Computed values

According to DFT (LDA), Pu4BiSb3 (Pm-3m) has a density of states within about 0.4 eV of the Fermi energy of 3.741 states/eV per atom, a spin polarization near the Fermi level of 94.33 %, a maximum spin magnetic moment on a single atom of 4.808 μ_B and an excess enthalpy over a mechanical mixture of Fm-3m PuBi and Fm-3m PuSb of 5.085 meV atom⁻¹. At the DFT (LDA) level, InSn2 (I4/mmm) (remark: doubtful) shows a ⟨vF⟩ of 10.33 10⁵ m/s. According to optB88-vdW, MoCo3(100) (Pmmn) (6.0 Å thick film) has an electron work function of 4.88 eV. According to MACE-MPA-0 (machine-learned potential), ScNbO4 (C2/m) has an incompressibility of 138 GPa. According to DFT-PBEsol, the (100) surface of TiRh5 (Cmmm) (3.8 Å film) has a surface energy per unit area of 2.82 J m-2. According to DFT-PBEsol, AlB2P2As (I-4m2) has a speed of sound (shear waves, polycrystal) of 5.066 km/s and a ΘD (elastic) of 676.8 K. According to DFT (LDA), Mg2Cd3Se2Te3 (Cm) has a computed width of the largest electronic gap close to EF of 0.870 eV and a computed HOMO-LUMO gap of 0.870 eV. According to DFT-HSE06, a substitutional Y impurity at the In site in InS (Pnnm) (substituted fraction x = 1/16) has a cell parameter a of 4.529 Å, a b-axis lattice constant of 10.93 Å, a lattice constant c of 3.988 Å, an average bond length at the dopant site (4 nearest neighbors) of 2.728 Å and a change in average atomic volume of -3.377 %. At the HSE06+D3(BJ) level, a neutral Se-on-S antisite (next to 3 Ta) in HfTaS2Se2 (P3m1) (24-atom cell) shows a density of states within about 0.4 eV of the Fermi energy of 0.283 states/eV per atom. According to SevenNet-l3i5 (machine-learned potential), Sc4SbTe3(100) (I4/mmm) (8.7 Å thick film) has a surface energy per unit area of 0.34 J m-2. According to DFT-r2SCAN, A15 Nb3Pt (Pm-3n) has a cell parameter a of 5.168 Å, a crystal density of 11.40 g/cm³, a mean nearest-neighbour (NN) spacing of 2.660 Å and a mean interatomic distance between niobium and its 14 nearest neighbouring atoms of 3.003 Å. Experiment gives it a = 5.155 Å and a density of 11.5 g/cm³. At the DFT-PBEsol level, a neutral missing Zn atom (8-fold site) in Y3Zn9Al2 (C2/m) (simulation box of 28 atoms) shows a density of states within about 0.4 eV of the Fermi energy of 0.516 states/eV per atom. According to r²SCAN+SOC, MgPtPd4(100) (Cmmm) (5.9 Å thick film) (remark: doubtful: it includes the strain energy of another functional's geometry) has a surface energy per unit area of 1.75 J m-2. According to DFT-HSE06, a substitutional Pb impurity at the In site in LiInSi2O6 (C2/c) (substituted fraction x = 1/4) has a computed width of the largest electronic gap close to EF of 2.703 eV, a computed HOMO-LUMO gap of 1.198 eV, a net spin magnetic moment per cell of 1 μ_B and a maximum spin magnetic moment on a single atom of 0.321 μ_B. According to TASK, a neutral missing Te atom in B2 BaTe (simulation box of 32 atoms) has a computed width of the largest electronic gap close to EF of 2.190 eV and a computed HOMO-LUMO gap of 0.000 eV. According to DFT-HSE06, a neutral F interstitial in Ge3Si3N8 (P-6) (28-atom cell) (remark: doubtful: the run may have ended in a false, metastable or unconverged electronic or spin state) has a computed width of the largest electronic gap close to EF of 4.761 eV, a computed HOMO-LUMO gap of 0.000 eV, a net spin magnetic moment per cell of 0.000 μ_B and a maximum spin magnetic moment on a single atom of 0.000 μ_B. At the r²SCAN+D3(BJ)-ATM level, Si substituting for As (site 1 of 2) in Al3PAs2 (P63mc) (1 in 16) (remark: doubtful: the moment doesn't fit the electron count, so bands are partly filled on this k-mesh) shows a computed width of the largest electronic gap close to EF of 1.507 eV and a computed HOMO-LUMO gap of 0.000 eV. At the DFT-r2SCAN level, Zr5Ru6Al (Immm) shows a cell parameter a of 4.539 Å, a b-axis lattice constant of 6.455 Å and a lattice constant c of 13.66 Å. At the DFT (LDA) level, the (110) surface of MgSc2Co (P4/mmm) (8.8 Å film) (remark: doubtful: it includes the strain energy of another functional's geometry) shows a surface energy per unit area of 1.26 J m-2. At the DFT-r2SCAN level, the (100) surface of Fr2HgF2Cl2 (I4/mmm) (12.4 Å film) shows a valence band maximum below the vacuum level of 5.60 eV. At the HSE12s level, Ag6Al (C2/m) shows a density of states within about 0.4 eV of the Fermi energy of 0.235 states/eV per atom. At the SOGGA level, Bi2O2S(100) (Pnnm) (7.6 Å thick film) shows a valence band maximum below the vacuum level of 4.93 eV. According to DFT-PBEsol, Ge3C (Imm2) has a density of states within about 0.2 eV of the Fermi energy of 0.288 states/eV per atom. According to r²SCAN+D3(BJ), Bi2Sb4Te9 (P3m1) has a cell parameter a of 4.317 Å and a lattice constant c of 31.21 Å. At the DFT (LDA) level, the (001) surface of NiCu3 (Pmmn) (12.9 Å film) (remark: doubtful: it includes the strain energy of another functional's geometry) shows a surface energy per unit area of 1.98 J m-2. At the DFT-PBEsol level, GaSiO3 (P-31m) shows an E_f of -2.37 eV per atom. According to DFT-PBEsol, neutral N at an interstitial site in Mn2CoGe (P4/mmm) (vs. pure elements, 32 atoms/cell) has a formation energy of -1.34 eV. According to HSE06+D3, ZrTeSe4 (P2/m) has an average interlayer spacing of 6.261 Å. According to DFT-HSE06, La2Ni3Si2 (C2/m) has a density of states within about 0.2 eV of the Fermi energy of 0.529 states/eV per atom. According to DFT-r2SCAN, a substitutional W impurity at the Nb site in Cu3Nb2O8 (P-1) (substituted fraction x = 1/4) (remark: not the ground state; doubtful) has a substitutional energy of 1.56 eV. At the DFT-r2SCAN level, a substitutional Ca impurity at the La site in LaY2AlO6 (Pmn2_1) (substituted fraction x = 1/4) shows a substitutional energy of 3.03 eV. At the r²SCAN+rVV10 level, Hf3Rh4In (R-3m) shows a density of states within about 0.4 eV of the Fermi energy of 0.654 states/eV per atom.